Sb2Se2Te [R-3m], +3% biaxial strain in the (0001) plane; PBE+D3; atomic volume 29.6 Å³/atom [lab value: unstrained Sb2Se2Te (R3m): volume = 28.79 Å³/atom (diffraction)]
Zn2NBr, sheet; PW91 (remark: doubtful); ionisation energy 4.32 eV
Lu4Mn3O10 [I4/mmm]; PBE+U; lattice parameter a 3.854 Å; unit-cell parameter c 27.30 Å
Sn2Ge3Si3 [Cm], -2% uniaxial strain along [100]; MACE-MPA-0 (machine-learned potential); strain energy per atom 3.104 meV per atom; uniaxial stress (tension positive) -2.015 GPa
strontium aluminum niobate [P4/mmm], -2% biaxial strain in the (100) plane; DFT (LDA) (remark: doubtful); direction-averaged hole mass mh (harmonic mean) 1.206 m0
barium zirconium titanium oxide (Ba3ZrTi2O9) [Amm2]; TPSS; me* 0.80 m0
hafnium vanadium carbide (Hf4VC5) [I4/mmm]; DFT-PBEsol; computed bandgap 0.00 eV
titanium nitride, on the lattice of HfN; WC; average DOS within approximately ±0.2 eV of the Fermi level 0.567 states/eV per atom; Fermi-surface average of vF 5.615 10⁵ m/s
Li2Pt [P6/mmm]; DFT-PBE; atomic volume 13.8 Å³/atom [lab value: volume = 13.46 Å³/atom (diffraction)]
LaTa3O9 [C2/m], -1% uniaxial strain along [010]; DFT-r2SCAN (remark: doubtful); direction-averaged hole mass mh (harmonic mean) 1.640 m0
indium gallium aluminum nitride (InGaAl2N4) [P-42m]; DFT-PBEsol; lowest zone-center optical phonon frequency (negative if imaginary) 152.9 cm-1
LiHNb2O6 [R3], at 3 GPa; WC; atomic volume 9.5 Å³/atom
1T-NbSe2 [P-3m1], -1% biaxial strain in the (0001) plane; GFN1-xTB (tight binding); atomic volume 17.1 Å³/atom [lab value: unstrained NbSe2 (P-6m2): volume = 21.56 Å³/atom (diffraction)]
gallium aluminum arsenide (GaAl7As8) [P-4m2], +2% biaxial strain in the (001) plane; DFT-PBEsol (remark: without LO-TO splitting); ω_max(Γ) 372 cm-1
RuSi2 [Fm-3m]; PW91; atomic volume 15.4 Å³/atom
InAl3O6 [R3]; PBE0@PBE; computed bandgap 6.20 eV
cesium copper chloride (CsCu2Cl3) [Cmcm], +4.5% biaxial strain in the (001) plane; DFT-PBE; me* 0.43 m0
MgAl intermetallic [R-3m]; DFT-PBEsol; average DOS within approximately ±0.2 eV of the Fermi level 0.397 states/eV per atom; Fermi-surface average of vF 11.99 10⁵ m/s
YS [Fm-3m], on the lattice of LaS; DFT-PBE; computed bandgap 0.00 eV [lab value: unstrained YS (Fm-3m): band gap = 0 eV (a metal, no gap)]
CsY2CAs [P4mm]; PET-MAD-S 1.6 (machine-learned potential); K0 27 GPa
hafnium zirconium oxide (Hf3ZrO8) [P-42m], +1% uniaxial strain along [001]; DFT-PBE; atomic volume 11.4 Å³/atom
Ag3InS2 [Ibam]; DFT-PBEsol; atomic volume 24.3 Å³/atom
Ta2NbCN2 [Pm]; MACE-MPA-0 (machine-learned potential) (remark: without LO-TO splitting); ω_max(Γ) 566 cm-1
ferroelectric LiNbO3 [R3c]; DFT-PBE (remark: doubtful); me* 1.12 m0
trigonal tellurium [P3121]; PW91; lowest zone-center optical phonon frequency (negative if imaginary) 79.54 cm-1
indium aluminum oxide (InAlO3) [Cc], +1.5% uniaxial strain along [010]; HSE06@PBE; computed bandgap 3.77 eV
Mn2Pt2GaBi intermetallic [R3m], spins alternating (10-10) planes; DFT-PBE; atomic volume 20.0 Å³/atom
PbSiCSn [P3m1], on the lattice of GeSiCSn; DFT-PBEsol; average DOS within approximately ±0.4 eV of the Fermi level 0.393 states/eV per atom
gallium aluminum phosphide (GaAlP2) [R3m], +3.6% shear strain between [0001] and [1-100]; PET-OMat-S (machine-learned potential) (remark: without LO-TO splitting); ω_max(Γ) 441 cm-1
TiWGe2 [Pmm2]; DFT-PBE; atomic volume 15.9 Å³/atom
NbTaMo2 intermetallic [Fm-3m]; PET-MAD-S 1.6 (machine-learned potential); isotropic aggregate VP 4.738 km s⁻¹; aggregate shear-wave velocity VS 2.527 km s⁻¹; Debye temperature from elastic constants 328.1 K
AgSbF2Br2 [P4mm]; rev-vdW-DF2; average DOS within approximately ±0.2 eV of the Fermi level 0.090 states/eV per atom